First-principles data

Crystal; Symmetry; Theory; Result; measured
La₈As₄PS₃; R-3m; r2SCAN+rVV10; enthalpy of formation -2.1 eV atom⁻¹; -
CuAuSe₃; Pnma; r2SCAN meta-GGA; average volume per atom 23 Å³/atom; -
MnCoB₂; Amm2; r2SCAN meta-GGA; net spin moment 0.9 μB per atom; Co0.5Mn0.5B (alloy, Pnma): saturation moment per atom = 0.4245 μB (VSM)
NaGaSiSe₄; Cmcm; r2SCAN+rVV10; "ΔE_hull 46 meV atom⁻¹; energy of cohesion 3.59 eV atom⁻¹; ρ 4.09 g/cm3"; -